DFT results

DFT (r2SCAN) run on (2 1 0) FeSi-type PtAl surface finished: γ_surf = 1.79 J/m²
DFT (r2SCAN) run on LuBiSc2(BO3)4 (space group P1), (001) surface finished: γ_surf = 0.85 J/m²
DFT (r2SCAN) run on beta-BaB4O7 finished: shear modulus = 127 GPa, Young's modulus E = 307 GPa
GW (G0W0 from r²SCAN) run on chalcopyrite BeSiN2 (space group I-42d) finished: computed bandgap = 5.73 eV
r²SCAN+U run on Li2 O12 Pb1 W3 (space group P2/c) finished: formation energy of a surface O vacancy = -1.00 eV
r²SCAN+rVV10 run on tetragonal In2S3 finished: formation energy from the elements = -0.77 eV/atom [expt.: formation enthalpy = -360 kJ/mol (298 K, thermochemical tables)]
r²SCAN+rVV10 run on kesterite-type Cu2ZnGeTe4 finished: density ρ = 6.02 g cm⁻³, energy relative to competing phases = 11 meV/atom, atomization energy per atom = 3.21 eV/atom [expt.: Cu2ZnGeTe4 (stannite, I-42m): density = 6.067 g/cm³ (300 K, X-ray)]
r²SCAN+rVV10 run on Si1 Ta3 Te6 (space group Pnma) finished: density ρ = 8.52 g cm⁻³, energy relative to competing phases = -1 meV/atom, atomization energy per atom = 4.93 eV/atom, N(EF) = 0.37 per eV per atom
DFT (r2SCAN) run on Bi2 Na7 Nb5 O21 (space group R3) finished: shear modulus = 39 GPa, Young's modulus E = 100 GPa
DFT (r2SCAN) run on (0 0 1) Al17 Hf4 Li1 Zn2 surface (space group Cmmm), slab: large finished: hydrogen adsorption energy calculated with the r²SCAN functional = -0.25 eV, nitrogen adsorption energy calculated with the r²SCAN functional = -1.48 eV, E_ads(H) − E_ads(N) (r2SCAN) = 1.24 eV
DFT (r2SCAN) run on (1 0 1) tetragonal WSi2 surface (space group I4/mmm) finished: γ_surf = 2.27 J/m²
r²SCAN+rVV10 run on Cu2 Ge2 Se3 (space group I213) finished: density ρ = 5.19 g cm⁻³, energy relative to competing phases = 135 meV/atom, atomization energy per atom = 3.62 eV/atom
the study of a defect (r²SCAN, against HSE06's band edges) run on Cu2 Li1 P1 S4 (space group Pmn21), Ni atom occupying a Cu lattice site (Ni_Cu) finished: ΔHf of the defect at EF = E_VBM + Eg/2 in its most favorable growth limit = 0.66 eV
hybrid DFT (HSE06) run on Zn3Sb2O3F6 (space group I-43m) finished: formation energy from the elements = -1.98 eV/atom
r²SCAN+rVV10 run on Cd2 Cs2 S1 Te2 (space group C2/m) finished: volume per atom = 36.9 A^3/atom
r²SCAN+U run on Al2 Na3 O12 V3 (space group Ia-3d) finished: bulk modulus K = 109 GPa
DFT (r2SCAN) run on Li1 Se8 Sn4 (space group R3m) finished: net spin moment = 0.00 μ_B/atom
DFT (r2SCAN) run on Hf2NbC3 (space group P-3m1) finished: formation energy from the elements = -0.95 eV/atom
hybrid DFT (HSE06) run on B1 La7 O48 Sb8 Ti8 (space group P3) finished: computed bandgap = 4.33 eV
DFT (r2SCAN) run on Ni1 Pt2 (space group R-3m) finished: maximum local moment m_max = 1.17 μB, saturation magnetic polarisation Js = 0.00 T, magnitude of the spin polarization at the Fermi level = 0.00 %, lowest energy among non-FM spin configurations, referenced to FM = -17 meV per magnetic atom
DFT (r2SCAN) run on ThOsAlH2 (space group P63/mmc) finished: density ρ = 10.91 g cm⁻³, energy relative to competing phases = 19 meV/atom, atomization energy per atom = 4.99 eV/atom, N(EF) = 0.34 per eV per atom
DFT-PBEsol run on In2 N7 Sc7 (space group I4/mmm) finished: net spin moment = 0.00 μ_B/atom
DFT (r2SCAN) run on B3 C3 Sr1 (space group Pm-3n) finished: formation energy from the elements = 0.03 eV/atom
the study of a magnetic slab (r²SCAN) run on As2 K1 Mn1 Zn1 (space group I-4m2) finished: surface enhancement of the magnetic moment of the most magnetic element = -0.01 μB